Simulation summary

compound & symmetry & measured & theory & Hill-averaged shear modulus GH [GPa] & Hill-averaged Young's modulus [GPa] & elastic modulus C11 [GPa] & elastic modulus C12 [GPa] & elastic modulus C44 [GPa] & Poisson's ratio νH in the Hill approximation \\
\hline
zinc blende InSb & F-43m, #216 & shear modulus 24.2 GPa (zincblende, isotropic polycrystal average), Young's modulus 61.9 GPa (zincblende, isotropic polycrystal average), C11 64.72 GPa (single crystal, 300 K), C12 36.7 GPa (zincblende, 298 K), C44 30.27 GPa (zinc blende, 300 K), Poisson's ratio 0.298 (isotropic average of measured elastic constants) & DFT-LDA & 21.33 & 55.47 & 65.16 & 36.76 & 28.03 & 0.300 \\